Crystal & Symmetry & Case & Theory & Remark & Result & lab value \\
\hline
ZnCd₅S₅Se & P2, #3 & -3% uniaxial strain along [001] & LDA & - & hole mass (harmonic mean over directions) 0.238 m_e & - \\
MgPb₃O₄ (magnesium lead oxide) & I4mm, #107 & +2.25% biaxial strain in the (001) plane, other dimensions held & rev-vdW-DF2 & doubtful & hole mass (harmonic mean over directions) 3.836 m_e & - \\
ordered LiTa₀.₅Nb₀.₅O₃ & R3, #146 & at 1.5 GPa & LDA & doubtful & hole mass (harmonic mean over directions) 3.123 m_e & - \\
ordered SrHf₀.₅Ti₀.₅O₃ & P4/mmm, #123 & +3% uniaxial strain along [100] & PBEsol & - & hole mass (harmonic mean over directions) 1.262 m_e; energy relative to the unstrained cell 8.882 meV/atom; uniaxial stress, positive in tension 7.585 GPa & - \\
HfO2 & Pca21 & +0.8% biaxial strain in the (010) plane & PBEsol & - & hole mass (harmonic mean over directions) 2.018 m_e; energy relative to the unstrained cell 1.646 meV/atom; mean in-plane stress, positive in tension 3.292 GPa & - \\
ZrHfGeO₆ & P3m1, #156 & - & r²SCAN & - & hole mass (harmonic mean over directions) 1.038 m_e & - \\
ordered In₀.₅Al₀.₅N & Pna2₁, #33 & - & PBE & - & hole mass (harmonic mean over directions) 0.478 m_e & - \\
Cu₂ScAlO₄ (copper scandium aluminum oxide) & P3̄m1, #164 & - & r²SCAN & doubtful & hole mass (harmonic mean over directions) 2.207 m_e & - \\
germanium monosulfide & - & 2D sheet, on the lattice of GeSe & WC & - & hole mass (harmonic mean over directions) 0.312 m_e & - \\
ordered Mo₀.₅W₀.₅SSe & P6̄m2, #187 & +1.5% biaxial strain in the (0001) plane & LDA & - & hole mass (harmonic mean over directions) 0.643 m_e & - \\
Ga₆Te₂Se₃S & Cm, #8 & - & LDA & - & hole mass (harmonic mean over directions) 0.266 m_e & - \\
GaB₃N₃P & Pmm2, #25 & - & GFN1-xTB (tight binding) & doubtful & hole mass (harmonic mean over directions) 0.540 m_e & - \\
LiCrO2 & C2/m & - & mBJ & - & hole mass (harmonic mean over directions) 2.754 m_e; largest spin moment on one atom 2.714 μB & LiCrO2 (R-3m): ordered moment = 2.68 μB (for Cr, neutron diffraction) \\
TlSe-type thallium indium ditelluride & - & - & PBEsol & - & hole mass (harmonic mean over directions) 0.421 m_e & - \\
Sr2MgB2Se6 & C2/m & - & PBE & - & hole mass (harmonic mean over directions) 0.513 m_e & - \\
B6N5P & Cm & -1% biaxial strain in the (010) plane & GFN1-xTB (tight binding) & - & hole mass (harmonic mean over directions) 0.600 m_e; energy relative to the unstrained cell 3.624 meV/atom; mean in-plane stress, positive in tension -8.565 GPa & - \\
TiHfPbCaO₆ & Pm, #6 & at 6 GPa & WC & doubtful: the cells may differ in a second way, such as a distortion that only some of them made, so their differences needn't come from the stated change & hole mass (harmonic mean over directions) 1.482 m_e & - \\
Ga₃B₃N₅As & Cm, #8 & +1.6% uniaxial strain along [100] & PBE & doubtful & hole mass (harmonic mean over directions) 0.388 m_e & - \\
SnGeSi2O8 & P3 & +1.6% biaxial strain in the (0001) plane & PBE & - & hole mass (harmonic mean over directions) 2.638 m_e; energy relative to the unstrained cell 1.266 meV/atom; mean in-plane stress, positive in tension 0.939 GPa & - \\
GeCO₄ & P2, #3 & - & PBEsol & doubtful & hole mass (harmonic mean over directions) 3.406 m_e & - \\
ordered Ba₀.₅Sr₀.₅Zr₀.₅Ti₀.₅O₃ & Pmm2, #25 & -1.5% uniaxial strain along [001] & vdW-DF-C09 & doubtful & hole mass (harmonic mean over directions) 1.204 m_e & - \\
ordered MgSn₀.₅Ge₀.₅O₃ & R3, #146 & - & PBE & - & hole mass (harmonic mean over directions) 2.097 m_e; shear modulus (Hill average) 94.86 GPa; Young's modulus (Hill average) 239.2 GPa; elastic constant C11 303.5 GPa; elastic constant C12 113.4 GPa & - \\
MgCd2ZnS4 & Pm & +1.2% biaxial strain in the (001) plane & LDA & - & hole mass (harmonic mean over directions) 0.431 m_e; energy relative to the unstrained cell 1.857 meV/atom; mean in-plane stress, positive in tension 1.123 GPa & - \\
BiScSb₂Se₆ & - & 2D sheet & GLLB-SC & - & hole mass (harmonic mean over directions) 1.016 m_e & - \\